{"compound": "dolomite (C2CaMgO6)", "system": "at 4 GPa", "method": "PET-OMAD-S (machine-learned potential)", "remark": "without LO-TO splitting", "highest zone-center phonon [cm⁻¹]": 1448, "measured": "C2CaMgO6 (R-3) at ambient pressure: highest zone-centre phonon = 1441 cm⁻¹ (295 K, Raman)"}
{"compound": "calcite-type BO3Sc", "method": "PET-OMAD-S (machine-learned potential)", "remark": "without LO-TO splitting", "highest zone-center phonon [cm⁻¹]": 1205}
{"compound": "Rb3VO8", "space_group": "I-42m", "method": "DFT-PBEsol", "remark": "without LO-TO splitting", "highest zone-center phonon [cm⁻¹]": 958}
{"compound": "B3 BeSe", "system": "at 10 GPa", "method": "DFT (r2SCAN)", "remark": "without LO-TO splitting", "highest zone-center phonon [cm⁻¹]": 567, "measured": "BeSe (F-43m): highest zone-centre phonon = 501 cm⁻¹ (film, Raman scattering)"}
{"compound": "cubic ordered GaSb0.25As0.75", "space_group": "P-43m, cubic", "method": "DFT-PBEsol", "remark": "without LO-TO splitting", "highest zone-center phonon [cm⁻¹]": 249}
{"compound": "hexagonal N2NbRu", "space_group": "P-6m2, hexagonal", "method": "DFT (r2SCAN)", "remark": "without LO-TO splitting", "highest zone-center phonon [cm⁻¹]": 539}
{"compound": "Ta2Ag", "space_group": "P-3m1", "system": "on the lattice of Mo2Ag", "method": "PET-OMat-S (machine-learned potential)", "remark": "without LO-TO splitting", "highest zone-center phonon [cm⁻¹]": 192}
{"compound": "RbO2", "space_group": "I4/mmm", "method": "DFT-PBEsol", "remark": "without LO-TO splitting", "highest zone-center phonon [cm⁻¹]": 1197}
{"compound": "ScYAl2N4", "space_group": "R3m", "method": "DFT-PBEsol", "remark": "without LO-TO splitting", "highest zone-center phonon [cm⁻¹]": 703}
{"compound": "rock-salt BaSe", "method": "PET-OMAD-S (machine-learned potential)", "remark": "without LO-TO splitting", "highest zone-center phonon [cm⁻¹]": 106, "measured": "highest zone-centre phonon = 100 cm⁻¹ (infrared reflection TO mode)"}
{"compound": "trigonal MoW2", "space_group": "P-3m1, trigonal", "method": "EAM (force field)", "remark": "without LO-TO splitting", "highest zone-center phonon [cm⁻¹]": 244}
{"compound": "chalcopyrite GaP0.5As0.5", "method": "PET-OMAD-S (machine-learned potential)", "remark": "without LO-TO splitting", "highest zone-center phonon [cm⁻¹]": 359}
{"compound": "tetragonal ordered Cd0.75Zn0.25S", "space_group": "P-4m2, tetragonal", "method": "PET-OMAD-S (machine-learned potential)", "remark": "without LO-TO splitting", "highest zone-center phonon [cm⁻¹]": 300}
{"compound": "1T-PdTe2", "system": "-2.4% biaxial strain in the (0001) plane", "method": "DFT-PBEsol", "remark": "without LO-TO splitting", "highest zone-center phonon [cm⁻¹]": 190}
{"compound": "trigonal CHfW", "space_group": "P3m1, trigonal", "method": "DFT (r2SCAN)", "remark": "without LO-TO splitting", "highest zone-center phonon [cm⁻¹]": 644}
{"compound": "hexagonal MoN3Ta2", "space_group": "P-62m, hexagonal", "method": "MACE-MPA-0 (machine-learned potential)", "remark": "without LO-TO splitting", "highest zone-center phonon [cm⁻¹]": 437}
{"compound": "zinc-blende AlAs", "space_group": "F-43m", "method": "DFT-PBEsol", "remark": "without LO-TO splitting", "highest zone-center phonon [cm⁻¹]": 354, "measured": "highest zone-centre phonon = 363 cm⁻¹ (zinc blende, Raman)"}
{"compound": "atokite (Pd3Sn)", "method": "DFT-PBEsol", "remark": "without LO-TO splitting", "highest zone-center phonon [cm⁻¹]": 207}
{"compound": "rhombohedral CdCl2", "space_group": "R-3m, rhombohedral", "system": "+2.4% uniaxial strain along [11-20]", "method": "PET-MAD-S 1.6+D3(BJ) (machine-learned potential)", "remark": "without LO-TO splitting", "highest zone-center phonon [cm⁻¹]": 233}
{"compound": "β-CN2Sr", "space_group": "R-3m, rhombohedral", "system": "+1.6% biaxial strain in the (0001) plane", "method": "DFT-PBEsol", "remark": "without LO-TO splitting", "highest zone-center phonon [cm⁻¹]": 2034}
{"compound": "rutile F2Zn", "method": "PET-OMAD-S (machine-learned potential)", "remark": "without LO-TO splitting", "highest zone-center phonon [cm⁻¹]": 501, "measured": "highest zone-centre phonon = 522 cm⁻¹ (rutile, single crystal, B2g, Raman)"}
{"compound": "cubic AgCuPt", "space_group": "F-43m, cubic", "method": "EAM (force field)", "remark": "without LO-TO splitting", "highest zone-center phonon [cm⁻¹]": 229}
{"compound": "L12 Al3Sc", "method": "DFT-PBE", "remark": "without LO-TO splitting", "highest zone-center phonon [cm⁻¹]": 329}
{"compound": "TiNb2C", "space_group": "P63/mmc", "method": "DFT-PBEsol", "remark": "without LO-TO splitting", "highest zone-center phonon [cm⁻¹]": 630}